DFT results

According to the Boltzmann equation for a metal (on r²SCAN's electron-phonon coupling, with PBEsol's spin-orbit correction), RhSn<sub>2</sub> (space group No. 140) has an electron mean free path λ (300 K) of 9.4 nm, a phonon-limited electrical resistivity at 300 K of 19.18 μΩ·cm, an electrical resistivity of a square nanowire 8 nm wide at 300 K (r2SCAN, with any SOC correction) of 35.9 μΩ·cm, a τ<sub>Drude</sub> (300 K, r2SCAN, SOC-corrected where applicable) of 10.7 fs, a resistivity anisotropy ρ<sub>max</sub>/ρ<sub>min</sub> (r2SCAN, with any spin-orbit correction) of 1.89 and a minimum over directions of the phonon-limited resistivity ρ at 300 K (r2SCAN, with SOC correction if any) of 16.16 μΩ·cm. According to r²SCAN+rVV10, ZnBe<sub>3</sub>Te<sub>4</sub> (space group No. 121) has a bulk modulus of 59 GPa. According to r²SCAN+rVV10, with independent particles, half-Heusler MgNiSb (space group F-43m) has a thin-film extinction coefficient (k) at λ = 193 nm of 2.64 and a refractive index n of the film at 193 nm of 1.47. At the HSE level, YGeTe<sub>4</sub> (space group No. 36) shows a calculated energy gap of 0.00 eV. According to r²SCAN, Sr<sub>2</sub>TaNb<sub>4</sub>O<sub>9</sub> (space group No. 123) has a minimum plasma energy over polarizations of 0.91 eV, a median-to-maximum ratio of the plasma frequencies along the three principal axes of 1, a solar absorption efficiency of a flat surface of 62 %, a luminous transmittance in daylight (10 nm film) of 48 %, a localised surface plasmon Q factor (−ε<sub>1</sub>/ε<sub>2</sub>) for 633 nm light of 0.00 and a R(633 nm) of 31 %. At the r²SCAN level, Hf<sub>4</sub>ZnN<sub>2</sub> (space group No. 63) shows a mass per unit volume of 12.92 g/cc, a signed distance to the hull of all other phases (positive above) of 9 meV atom⁻¹, an atomization energy per atom of 6.51 eV atom⁻¹ and an electronic density of states at the Fermi level N(E<sub>F</sub>) of 0.26 per eV per atom. At the r²SCAN+rVV10 level, CuInTeS (space group I212121) shows a κ<sub>L</sub> along the highest-κ direction at 300 K (r2SCAN, BTE) of 6.07 W/(m·K). At the r²SCAN, with independent particles level, Nb<sub>6</sub>Mo<sub>5</sub>Pt (space group No. 71) shows a thin-film extinction coefficient (k) at λ = 193 nm of 2.99, a refractive index n of the film at 193 nm of 1.06 and a thickness for OD 3 at 193 nm of 37 nm. At the r²SCAN level, Fe6BC (space group Pmc21) shows a site magnetic moment (max.) of 2.64 μB, a spontaneous magnetization of 2.11 T, a modulus of the electron spin polarization P(E<sub>F</sub>) of 48 % and an energy gain of the FM state over the most stable alternative spin configuration of 87 meV per magnetic atom. Experimentally, MgAlO(BO3) (Pnma) has a size of the birefringence of 0.038 (sinhalite, single crystal, at 589 nm, natural gem) and a refractive index of 1.686 (sinhalite, at 589 nm, mean of highest and lowest indices). At the r²SCAN, of the electrons alone, at long wavelengths level, MgAlO(BO<sub>3</sub>) (space group No. 62) shows a birefringence δ of 0.051 and a refr. index of 1.692. According to r²SCAN, BaW2O4(AsO4)2 (space group P21/c) has a mass per unit volume of 5.66 g/cc, a signed distance to the hull of all other phases (positive above) of 19 meV atom⁻¹ and an atomization energy per atom of 5.48 eV atom⁻¹. According to r²SCAN+rVV10, the Mg<sub>2</sub>Ge<sub>2</sub>As<sub>3</sub>P (30-1) surface (space group No. 5) has a specific surface energy of 0.83 J m-2. In the lab, LaZnPO (P4/nmm) shows a band gap of 1.5 eV (approximate). At the HSE level, LaZnPO (space group No. 129) shows a calculated minimum vertical gap between the valence and conduction bands of 1.44 eV and a calculated energy gap including spin-orbit interaction of 1.40 eV. According to r²SCAN, CdMn<sub>4</sub>Se<sub>8</sub> (space group No. 216) has a total magnetic moment per atom of 1.08 μB/atom. According to HSE, CuHg2InS4 (space group I-42m) (temperature: 300) has a lattice thermal conductivity along the most conductive direction at 300 K from the Boltzmann transport equation with HSE06 of 2.17 W/(m·K), a κ<sub>L</sub>,avg (300 K, isotopically pure, BTE, HSE06) of 1.97 W/(m·K), a four-phonon scattering fraction for heat-carrying phonons at 300 K (BTE, HSE06) of 35.2 %, a κ-weighted median phonon MFP (HSE06, BTE, 300 K) of 29.4 nm, a BTE-calculated a-axis lattice thermal conductivity κ<sub>L</sub> at T = 300 K at the HSE06 level of 2.17 W/(m·K) and a lattice thermal conductivity along the b axis at 300 K from the Boltzmann transport equation with HSE06 of 2.17 W/(m·K). According to r²SCAN, ScHf<sub>3</sub>Zr<sub>2</sub> (space group No. 183) has a total magnetic moment per atom of 0.00 μB/atom. As measured, Al2Si2O7 (metakaolinite) has a formation enthalpy of -792.7 kcal/mol, or -3.125 eV/atom (298 K). At the HSE level, Al<sub>2</sub>Si<sub>2</sub>O<sub>7</sub> (space group No. 12) shows an enthalpy of formation of -2.94 eV atom⁻¹. At the r²SCAN level, Sr3V2O8 (space group R-3m) shows a bulk modulus of 91 GPa. According to r²SCAN, the (113) surface of Cu2CdSiTe2S2 (space group Fmm2) has a specific surface energy of 0.35 J m-2. At the r²SCAN+rVV10 level, ErSiO (space group No. 166) shows a bulk modulus of 122 GPa. At the r²SCAN level, SrCrReO<sub>6</sub> (space group No. 149) shows a site magnetic moment (max.) of 2.31 μB, a spontaneous magnetization of 0.00 T and an energy gain of the FM state over the most stable alternative spin configuration of -1 meV per magnetic atom. In experiments on HgGa2Se4 (I-4), the bulk modulus is 39 GPa (powder, high-pressure XRD to 13.2 GPa in methanol-ethanol). At the r²SCAN level, defect chalcopyrite HgGa<sub>2</sub>Se<sub>4</sub> shows a bulk modulus of 38 GPa. At the Slack's formula on r²SCAN+rVV10's elastic constants level, CdAlSbTe (space group No. 160) shows a κ<sub>L</sub> (Slack, 300 K) of 4.1 W/(m·K). At the r²SCAN level, the Ta<sub>3</sub>Cr<sub>8</sub>Al (10-13) surface (space group No. 156) (nonmagnetic calculation) shows a specific surface energy of 3.27 J m-2.